hexagonal Al4SiC4: calculated and measured properties

Lattice constant c
- experiment: 21.704 Å (hexagonal wurtzite-type Al4SiC4, single crystal, XRD and TEM)
- experiment: 21.676 Å (298 K, diffraction)
- experiment: 21.67 Å (hexagonal, XRD)
- calculated, HSE06 hybrid DFT: 21.67 Å
- calculated, r2SCAN meta-GGA: 21.67 Å

Density
- experiment: 3.03 g/cm³ (hexagonal)
- calculated, r2SCANh: 3.05 g/cm³
- calculated, DFT (PBE): 2.98 g/cm³
- calculated, vdW-DF-cx: 3 g/cm³
- calculated, HSE06 hybrid DFT: 3.047 g/cm³
- calculated, r2SCAN meta-GGA: 3.03 g/cm³
- calculated, r2SCAN+rVV10: 3.04 g/cm³

Volume
- experiment: 11.20 Å³/atom (298 K, diffraction)
- calculated, r2SCAN+D3(BJ)-ATM: 11.11 Å³/atom
- calculated, r2SCANh: 11.14 Å³/atom
- calculated, PBE0: 11.14 Å³/atom
- calculated, DFT-LDA: 10.82 Å³/atom
- calculated, r2SCAN meta-GGA: 11.2 Å³/atom
- calculated, PET-OMAD-S+D3(BJ) (machine-learned potential): 10.99 Å³/atom
- calculated, PET-OMat-S+D3(BJ) (machine-learned potential): 11.11 Å³/atom
- calculated, DFT (PBE): 11.4 Å³/atom
- calculated, r2SCAN+rVV10: 11.16 Å³/atom
- calculated, PET-OMAD-S (machine-learned potential): 11.22 Å³/atom
- calculated, AM05: 11.2 Å³/atom
- calculated, vdW-DF-cx: 11.3 Å³/atom
- calculated, DFT (PBEsol): 11.22 Å³/atom
- calculated, HSE06 hybrid DFT: 11.15 Å³/atom

Lattice constant a
- experiment: 3.277 Å (hexagonal)
- experiment: 3.275 Å (hexagonal, Al/Si disordered on 2a sites, 300 K, neutron powder diffraction)
- experiment: 3.28 Å (hexagonal, X-ray diffraction)
- experiment: 3.281 Å (hexagonal, XRD)
- calculated, HSE06 hybrid DFT: 3.269 Å
- calculated, r2SCAN meta-GGA: 3.274 Å

Bulk modulus
- experiment: 182 GPa (powder, 295 K, energy-dispersive synchrotron X-ray diffraction to 6 GPa)
- calculated, SevenNet-l3i5 (machine-learned potential): 166.4 GPa
- calculated, r2SCAN+rVV10: 181 GPa
- calculated, r2SCAN meta-GGA: 180 GPa
- calculated, DFT (PBE): 153 GPa
- calculated, the RPA on the bulk modulus (on r2SCAN's orbitals): 175 GPa
- calculated, DFT (PBEsol): 174.5 GPa